Computed values

## hexagonal SrLaNi₈B₂ (P6/mmm), (101̄1) surface, nonmagnetic calculation
GGA-PBEsol results
E_vac − EF: 3.4 eV

## hexagonal YNbN₂ (P6₃/mmc)
r²SCAN results
mass per unit volume: 7.15 g/cc
energy relative to competing phases: 2 meV/atom
atomization energy per atom: 6.67 eV atom⁻¹

## cubic TiGa₃ (Pm3̄m)
r²SCAN results
average surface energy of the equilibrium crystal shape: 0.418 J/m²
equilibrium morphology flatness: 1
elongation of the equilibrium crystal shape: 1
E_f of a 5 nm nanoparticle: -0.268 eV atom⁻¹

## orthorhombic Li₂NiSiO₄ (lithium nickel orthosilicate) (Pmn2₁), (120) surface
r²SCAN results
surface energy σ: 0.7 J/m²

## rhombohedral ScNi₆Ge₄ (R3̄m)
r²SCAN results
remark: the magnetic order is undecided
largest local moment: 0.19 Bohr magnetons
magnetic polarization J: 0.11 T
absolute DOS spin polarization at EF: 10 %
energy of the lowest non-ferromagnetic order relative to the ferromagnetic state: 1 meV per magnetic atom

## tetragonal ZrPt₂In₇ (I4/mmm), (103) surface
r²SCAN results
surface energy σ: 0.9 J/m²

## cubic MgPt₂Al (Fm3̄m), (211) surface
r²SCAN results
surface energy σ: 1.4 J/m²

## orthorhombic SrRuO₃ (monostrontium ruthenate) (Pnma), (111) surface
r²SCAN results
surface energy σ: 1.4 J/m²

## orthorhombic Fe₅Ir (Cmmm), (001) surface
r²SCAN results
surface energy σ: 2.5 J/m²

## triclinic Ni₈Rh₁₅ZrO₃₂ (P1)
r2SCAN+U results
remark: the magnetic order is undecided
magnetic moment per atom: 0.3 μ_B/atom

## monoclinic C₄S₆ (P2₁/c), (102̄) surface
r2SCAN+rVV10 results
surface energy σ: 0.2 J/m²

## Bi16Mg7PdO48 (Fmmm), (010) surface
r²SCAN results
surface energy σ: 0.9 J/m²

## monoclinic Cu₂CdGeTe₃Se (Cm)
r²SCAN results
calculated band gap: 0.1 eV

## monoclinic SrZrGeO₅ (C2/c), neutral O vacancy (V(O)), O-rich limit
HSE results
ΔEf: 4.1 eV

## monoclinic Sc₄NiTe (P2₁/m)
r²SCAN results
mass per unit volume: 4.82 g/cc
energy relative to competing phases: 22 meV/atom
atomization energy per atom: 4.46 eV atom⁻¹
density of states at the Fermi level: 0.56 per eV per atom

## monoclinic SrCaMgTeO₆ (Pc)
a hybrid's calculation of manganese's light (HSE06 ΔSCF on r2SCAN+U's structure, scaled to measurement) results
Mn²⁺ photoluminescence (PL) energy: 1.955 eV

## tetragonal Fe₄Pt (I4/m), Ga interstitial (Gaᵢ)
r²SCAN results
remark: with the framework broken
Ga binding energy (one added atom): -4.16 eV

## tetragonal Y₂InGe₂ (P4/mbm)
r²SCAN results
magnetic moment per atom: 0.0 μ_B/atom

## C54 titanium disilicide (Fddd)
anisotropic Eliashberg theory in r2SCAN results
anisotropic Eliashberg Tc (r2SCAN): 0.0 K

## cubic Fe₆Ga₂B (Fm3̄m), (311) surface
r²SCAN results
surface energy σ: 1.8 J/m²

## zircon-type scandium orthovanadate (I4₁/amd), Fe on the vanadium site (Fe(V))
r2SCAN, against HSE06's band edges results
donor transition level below the conduction band minimum: 2.53 eV
acceptor ionization energy ΔEA from the valence band edge: 2.26 eV
depth of the defect's deepest level from the nearer band edge: 1.90 eV
defect emission peak energy: 1.34 eV
classical capture barrier: 0.48 eV

## triclinic Zr₁₃Zn₂ (P1̄), (1̄11) surface
r²SCAN results
E_vac − EF: 3.8 eV

## orthorhombic Na₂TeO₄ (sodium tellurate(VI)) (Pbcn)
r²SCAN results
modulus of elasticity in shear: 35 GPa
tensile modulus: 90 GPa

## monoclinic Pb₂Ti₃O₈ (C2/m), wavelength: 365, thickness: 1000, diameter: 30, bias: 2, gap: HSE06, bands: semilocal
HSE06, with r2SCAN's spin-orbit correction results
calculated photodiode band gap: 2.76 eV